r²SCAN+rVV10 predicts that Be2V2O7 [C2/c, #15] has a net magnetic moment μ of 0.00 μB/atom. G0W0@r²SCAN gives BeAl2O4 [Fd-3m] (start: r²SCAN) a lowest direct r2SCAN+G0W0 bandgap of 10.24 eV and an E_g,dir − E_g (G0W0 on r2SCAN) of 0.00 eV. When BeAl2O4 (Pnma) is measured, the band gap is 9.0 eV (single crystal, 300 K, estimate from VUV reflection and luminescence excitation spectra). r2SCAN gives the (01-12) surface of ZnZrF6 [R-3] an energy of adsorption of CO using the density functional chosen for this attempt of -0.32 eV. r2SCAN predicts that a (210)-oriented surface of ZnAl3 [Pm-3m, #221] has a work function φ of 4.28 eV. r²SCAN+rVV10 predicts that CaLaSbO [P4/nmm, #129] has a shear modulus of 36 GPa and a Young's modulus E of 92 GPa. r2SCAN predicts that HgGa2O4 [C2/m, #12] has a net magnetic moment μ of 0.00 μB/atom. r2SCAN gives TaNb2O6 [Pbcn, #60] an average volume per atom of 11.8 A^3/atom. r2SCAN gives La6Nd2O10NF [P2/m, #10] a ρ of 6.65 g/cm3 and an energy above the convex hull of competing phases of 37 meV per atom. r2SCAN predicts that Ti16Os16Ir16Ga15Ge [Cm, #8] has a formation energy per atom of -0.71 eV atom⁻¹. r2SCAN predicts that a (001)-oriented surface of PdAl4F15 [P-1, #2] has a bond length of adsorbed CO of 1.120 Å. r2SCAN predicts that Hf3TiN [C2/m, #12] has a net magnetic moment μ of 0.00 μB/atom. HSE06 predicts that MgBe3Te2Se2 [Pmn21, #31] has a calculated minimum direct energy gap of 3.30 eV. r2SCAN gives a (130)-oriented surface of TaPt2 [Cmcm, #63] a work function φ of 4.93 eV. r²SCAN+rVV10 predicts that AgS2 [Pnnm, #58] has a calculated bandgap energy of 0.00 eV. r2SCAN gives a (20-1)-oriented surface of In5Te [Cm, #8] a γ_surf of 0.21 J/m². HSE06 gives AgAu2Sc2InO6 [C2/m, #12] a calculated minimum direct energy gap of 2.47 eV.